Calculations on Cs3B6H12S4Br in P63mc, #186 with r2SCAN meta-GGA yield a ratio of bulk modulus to shear modulus of 1.57, a speed of longitudinal sound waves of 2.99 km s⁻¹, a speed of sound (transverse waves) of 1.75 km s⁻¹, a mean acoustic wave velocity of 1.94 km s⁻¹, a Debye temperature (ΘD) of 229 K and a theoretical minimum κL of 0.57 W/mK.
With r²SCAN+rVV10, we obtain for Th(SO4)(TeO3) in P21/c, #14 a ratio of bulk modulus to shear modulus of 1.68, a speed of longitudinal sound waves of 4.09 km s⁻¹, a speed of sound (transverse waves) of 2.35 km s⁻¹, a mean acoustic wave velocity of 2.61 km s⁻¹, a Debye temperature (ΘD) of 325 K and a theoretical minimum κL of 0.86 W/mK.
Calculations on Ti6RhSn2 in P-62m with r2SCAN meta-GGA (remark: metallic, and in good metals electrons carry most of the heat) yield a ratio of bulk modulus to shear modulus of 2.18, a speed of longitudinal sound waves of 5.65 km s⁻¹, a speed of sound (transverse waves) of 3.01 km s⁻¹, a mean acoustic wave velocity of 3.37 km s⁻¹, a Debye temperature (ΘD) of 383 K and a theoretical minimum κL of 0.95 W/mK.
Calculations on Y3Mg3Ir2Cu in P-62m, #189 with r2SCAN meta-GGA (remark: metallic, and in good metals electrons carry most of the heat) yield a ratio of bulk modulus to shear modulus of 2.56, a speed of longitudinal sound waves of 4.32 km s⁻¹, a speed of sound (transverse waves) of 2.19 km s⁻¹, a mean acoustic wave velocity of 2.45 km s⁻¹, a Debye temperature (ΘD) of 266 K and a theoretical minimum κL of 0.64 W/mK.
With r2SCAN meta-GGA, we obtain for Ti2Ni2Ir2ZnAl in P-4m2 (remark: metallic, and in good metals electrons carry most of the heat) a ratio of bulk modulus to shear modulus of 2.88, a speed of longitudinal sound waves of 5.36 km s⁻¹, a speed of sound (transverse waves) of 2.61 km s⁻¹, a mean acoustic wave velocity of 2.93 km s⁻¹, a Debye temperature (ΘD) of 368 K and a theoretical minimum κL of 1.0 W/mK.
With r2SCAN meta-GGA, we obtain for DyTiGe in P4/nmm, #129 (remark: metallic, and in good metals electrons carry most of the heat) a ratio of bulk modulus to shear modulus of 1.56, a speed of longitudinal sound waves of 4.80 km s⁻¹, a speed of sound (transverse waves) of 2.82 km s⁻¹, a mean acoustic wave velocity of 3.13 km s⁻¹, a Debye temperature (ΘD) of 338 K and a theoretical minimum κL of 0.77 W/mK.
With r2SCAN meta-GGA, we obtain for HfIrGe in Pnma, #62 (remark: metallic, and in good metals electrons carry most of the heat) a ratio of bulk modulus to shear modulus of 2.20, a speed of longitudinal sound waves of 4.76 km s⁻¹, a speed of sound (transverse waves) of 2.53 km s⁻¹, a mean acoustic wave velocity of 2.83 km s⁻¹, a Debye temperature (ΘD) of 331 K and a theoretical minimum κL of 0.85 W/mK. Experiment gives it a Debye temperature of 301 K (polycrystal, calorimetric, T^3 term of low-temperature specific heat).
Calculations on LaYMg2Ni8 in R3m, #160 with r2SCAN meta-GGA (remark: metallic, and in good metals electrons carry most of the heat) yield a ratio of bulk modulus to shear modulus of 2.28, a speed of longitudinal sound waves of 5.26 km s⁻¹, a speed of sound (transverse waves) of 2.77 km s⁻¹, a mean acoustic wave velocity of 3.09 km s⁻¹, a Debye temperature (ΘD) of 379 K and a theoretical minimum κL of 1.0 W/mK.
Calculations on Y2AuTe in Cmcm, #63 with r²SCAN+rVV10 (remark: metallic, and in good metals electrons carry most of the heat) yield a ratio of bulk modulus to shear modulus of 2.20, a speed of longitudinal sound waves of 3.91 km s⁻¹, a speed of sound (transverse waves) of 2.08 km s⁻¹, a mean acoustic wave velocity of 2.32 km s⁻¹, a Debye temperature (ΘD) of 232 K and a theoretical minimum κL of 0.51 W/mK.
Calculations on MgPdAgSn in F-43m, #216 with r2SCAN meta-GGA (remark: metallic, and in good metals electrons carry most of the heat) yield a ratio of bulk modulus to shear modulus of 3.69, a speed of longitudinal sound waves of 4.03 km s⁻¹, a speed of sound (transverse waves) of 1.80 km s⁻¹, a mean acoustic wave velocity of 2.03 km s⁻¹, a Debye temperature (ΘD) of 231 K and a theoretical minimum κL of 0.62 W/mK.
With r2SCAN meta-GGA, we obtain for V4Cr3Ir in P4/mmm (remark: metallic, and in good metals electrons carry most of the heat) a ratio of bulk modulus to shear modulus of 1.53, a speed of longitudinal sound waves of 5.87 km s⁻¹, a speed of sound (transverse waves) of 3.47 km s⁻¹, a mean acoustic wave velocity of 3.85 km s⁻¹, a Debye temperature (ΘD) of 488 K and a theoretical minimum κL of 1.3 W/mK.
Calculations on SrMg2Zn2In2 in R-3m, #166 with r2SCAN meta-GGA (remark: metallic, and in good metals electrons carry most of the heat) yield a ratio of bulk modulus to shear modulus of 1.33, a speed of longitudinal sound waves of 4.26 km s⁻¹, a speed of sound (transverse waves) of 2.61 km s⁻¹, a mean acoustic wave velocity of 2.88 km s⁻¹, a Debye temperature (ΘD) of 296 K and a theoretical minimum κL of 0.63 W/mK.
With r2SCAN meta-GGA, we obtain for Y2Fe2Si2B in C2/m, #12 (remark: metallic, and in good metals electrons carry most of the heat) a ratio of bulk modulus to shear modulus of 1.34, a speed of longitudinal sound waves of 6.18 km s⁻¹, a speed of sound (transverse waves) of 3.78 km s⁻¹, a mean acoustic wave velocity of 4.18 km s⁻¹, a Debye temperature (ΘD) of 493 K and a theoretical minimum κL of 1.2 W/mK.
With r2SCAN meta-GGA, we obtain for BaNbO(IO3)5 in Cc, #9 a ratio of bulk modulus to shear modulus of 1.84, a speed of longitudinal sound waves of 3.30 km s⁻¹, a speed of sound (transverse waves) of 1.85 km s⁻¹, a mean acoustic wave velocity of 2.06 km s⁻¹, a Debye temperature (ΘD) of 245 K and a theoretical minimum κL of 0.62 W/mK.
Calculations on ScHfSi4 in Amm2 with r2SCAN meta-GGA (remark: metallic, and in good metals electrons carry most of the heat) yield a ratio of bulk modulus to shear modulus of 1.22, a speed of longitudinal sound waves of 6.42 km s⁻¹, a speed of sound (transverse waves) of 4.02 km s⁻¹, a mean acoustic wave velocity of 4.43 km s⁻¹, a Debye temperature (ΘD) of 518 K and a theoretical minimum κL of 1.2 W/mK.
Calculations on Rb2BaMo2O8 in R-3m, #166 with r2SCAN meta-GGA yield a ratio of bulk modulus to shear modulus of 2.44, a speed of longitudinal sound waves of 3.64 km s⁻¹, a speed of sound (transverse waves) of 1.87 km s⁻¹, a mean acoustic wave velocity of 2.10 km s⁻¹, a Debye temperature (ΘD) of 238 K and a theoretical minimum κL of 0.59 W/mK.